Computed values

According to r2SCAN meta-GGA, ScCdAlO₄ (R3m, No. 160) has a V/N of 11.8 Å3/atom.
At the GGA-PBEsol level, LiLa₂NbO₆ (P2₁/c, No. 14) shows a V/N of 12.7 Å3/atom.
According to PET-OMat-S (machine-learned potential), silver aluminum disulfide (R3̄m, No. 166) has a V/N of 20.1 Å3/atom. Experiment gives AgAlS2 (P3m1) a volume of 18.14 Å³/atom (diffraction).
At the SevenNet-l3i5 (machine-learned potential) level, InAl₄Sb₅ (I4̄, No. 82) shows a V/N of 31.4 Å3/atom.
At the DFT-LDA level, Rb₂KTlBr₄ (P2/m, No. 10) shows a V/N of 34.9 Å3/atom.
At the DFT-LDA level, Ca2SnTe3 (C2/m) shows a V/N of 30.6 Å3/atom.
According to DFT-LDA, Ti₃Zn₂Ga (P3̄m1, No. 164) has a V/N of 14.5 Å3/atom.
According to r2SCAN+rVV10, InVO4 (Cmcm) has a V/N of 13.3 Å3/atom. When it is measured, the volume is 13.53 Å³/atom (diffraction).
At the CHGNet 0.3.0 (machine-learned potential) level, ScAlN2 (R3m) (-2% biaxial strain in the (11-20) plane) shows a V/N of 12.3 Å3/atom.
According to MACE-MPA-0 (machine-learned potential), BeCdSn₂SbAs₃ (Cm, No. 8) has a V/N of 27.1 Å3/atom.
At the HSE06 hybrid DFT level, V2MoTi (Immm) shows a V/N of 14.4 Å3/atom.
At the PET-OMat-S (machine-learned potential) level, Heusler Co2MnSb (Fm-3m) shows a V/N of 13.5 Å3/atom.
At the HSE06 hybrid DFT level, PbSiS₂Se₂ (C2, No. 5) shows a V/N of 29.2 Å3/atom.
According to MACE-MPA-0 (machine-learned potential), Sr2Ca4Te3Se3 (C2/m) has a V/N of 31.3 Å3/atom.
According to optB88-vdW, YTiPdCu (F4̄3m, No. 216) has a V/N of 18.3 Å3/atom.
At the rVV10 level, Hf3Te2SH3Br3 (Cm) shows a V/N of 20.6 Å3/atom.